Calculated properties

compound & space group & case & functional & result & lab value \\
\hline
cubic lead hafnate & - & Pmmm initial structure & SevenNet-0 (machine-learned potential) & ΔE (vs. Pm3̄m phase) 0.00 meV atom⁻¹ & - \\
NaVO₂ (sodium vanadium oxide) & C2/m, monoclinic & - & DFT (PBEsol) & a-axis length 5.073 Å; b 2.905 Å; unit-cell edge length c 5.700 Å; crystal density 4.394 g/cm3; mean distance to the closest neighbouring atom 2.087 Å; conventional unit cell angle β 107.6 deg & a = 5.222, b = 2.975, c = 5.649 Å (powder, 20 K, diffraction, on the paper's own axes) \\
HfO₈Si₂Sn & I4̄m2, tetragonal & under biaxial strain of -1% in the (110) plane & DFT (PBEsol) & atomic volume 10.6 Å^3/atom & - \\
Al2SeS & R3m & - & PBE+D3 & B0 34 GPa & - \\
Sc₅AlN₆ (scandium aluminum nitride) & R32, rhombohedral & - & WC & conduction-band effective mass 0.44 m0 & - \\
WMo₂S₆ (tungsten molybdenum sulfide) & - & ultrathin sheet & RPBE+SOC & computed band gap 1.47 eV & - \\
AlGa₃P₃Sb & Pmm2, orthorhombic & in the Ga₃AlAs₃Sb lattice & PET-OMAD-S (machine-learned potential) & B0 46 GPa & - \\
LiCoPtO₄ (lithium cobalt platinum oxide) & Imma, orthorhombic & - & r2SCAN meta-GGA & net magnetic moment μ 0.00 μB/atom & - \\